Simulation summary

monoclinic Hf<sub>7</sub>Ge(CN<sub>2</sub>)<sub>16</sub> [C2] by r2SCANh → V/N 15.6 Å³/atom
orthorhombic Sr<sub>2</sub>Pb [Pnma] by r2SCAN meta-GGA → V/N 39.1 Å³/atom; vs measured: volume 38.47 Å³/atom (diffraction)
trigonal Na<sub>2</sub>SrO<sub>2</sub> [P-3m1] by r2SCAN+rVV10 → V/N 14.9 Å³/atom
tetragonal CrCuAl [P4/nmm] by r2SCAN meta-GGA → V/N 12.8 Å³/atom
orthorhombic Hf<sub>5</sub>Ge<sub>4</sub> [Pnma] by revTPSS → V/N 18.2 Å³/atom
orthorhombic CsGaP [Immm] by r2SCAN meta-GGA → V/N 33.1 Å³/atom
hexagonal Hf<sub>2</sub>Ta<sub>2</sub>Al<sub>3</sub> [P6/mmm] by r2SCAN meta-GGA → V/N 17.7 Å³/atom
monoclinic BaSr<sub>2</sub>Au<sub>8</sub>Sn<sub>3</sub> [C2/m] by r2SCAN meta-GGA → V/N 24.0 Å³/atom